Computed values

According to rSCAN, AuGaZr (No. 186) has a cell volume per atom of 18.6 Å³ per atom.
At the PET-OMat-S (machine-learned potential) level, ordered Mg0.5Cd0.5O (No. 166) (under biaxial strain of +1% in the (0001) plane) shows a cell volume per atom of 11.8 Å³ per atom.
At the r2SCAN level, Rb3Sc3TeSe5 (Cm) shows a cell volume per atom of 28.7 Å³ per atom.
According to MACE-MPA-0 (machine-learned potential), ScLaPt2Al2 (P-3m1) (at 8 GPa) has a cell volume per atom of 18.9 Å³ per atom.
At the rVV10 level, LaMgPt (No. 129) shows a cell volume per atom of 24.4 Å³ per atom.
At the PET-OMAD-S (machine-learned potential) level, Ti2W (No. 164) shows a cell volume per atom of 15.8 Å³ per atom.
According to SOGGA, ordered GaP0.6As0.4 (No. 119) has a cell volume per atom of 20.9 Å³ per atom.
According to GFN1-xTB (tight binding), HfN4V3 (No. 139) has a cell volume per atom of 8.5 Å³ per atom.
According to PET-OMat-S (machine-learned potential), Au4Ba2InMgZn4 (No. 12) has a cell volume per atom of 23.6 Å³ per atom.
According to mBEEF, CaCu2S2 (P-3m1) has a cell volume per atom of 17.4 Å³ per atom.
At the PBEsol level, Cl6CsNaW (No. 149) shows a cell volume per atom of 33.2 Å³ per atom.
According to MACE-MPA-0 (machine-learned potential), MgRh2Y2 (No. 71) (P = 1.5 GPa) has a cell volume per atom of 20.9 Å³ per atom.
At the SevenNet-l3i5 (machine-learned potential) level, Be3SO2 (Cmc21) shows a cell volume per atom of 9.0 Å³ per atom.
According to PBEsol, NiAs-type scandium monotelluride (under biaxial strain of +1% in the (11-20) plane) has a cell volume per atom of 24.8 Å³ per atom.
At the r2SCAN level, K2Mg2AsSb (P4mm) shows a cell volume per atom of 29.3 Å³ per atom.
According to HSE06, IrSrZn2 (No. 160) has a cell volume per atom of 22.5 Å³ per atom.
At the HSE06 level, Pd3W (No. 139) (P = 5 GPa) shows a cell volume per atom of 14.4 Å³ per atom.
According to rev-vdW-DF2, Sc3SeTe2 (No. 164) ([0001] axis strained uniaxially by -4.5%) has a cell volume per atom of 23.2 Å³ per atom.
According to PET-MAD-S 1.6 (machine-learned potential), SnGe2SiTe8 (P-4) has a cell volume per atom of 35.9 Å³ per atom.
At the HISS level, BaZnO2 (barium zincate) (No. 152) shows a cell volume per atom of 16.6 Å³ per atom. Measurements on it find a volume of 17.00 Å³/atom (diffraction).
At the r2SCAN level, AuIO2Sr2 (No. 166) shows a cell volume per atom of 24.9 Å³ per atom.
At the r2SCAN level, Ca4SnN4 (P-1) shows a cell volume per atom of 16.6 Å³ per atom.
According to LDA, Hf2ZrSe2Te4 (P3m1) has a cell volume per atom of 26.3 Å³ per atom.
At the HSE06 level, AsBi2Cd3Sb3Sn3 (No. 8) shows a cell volume per atom of 34.8 Å³ per atom.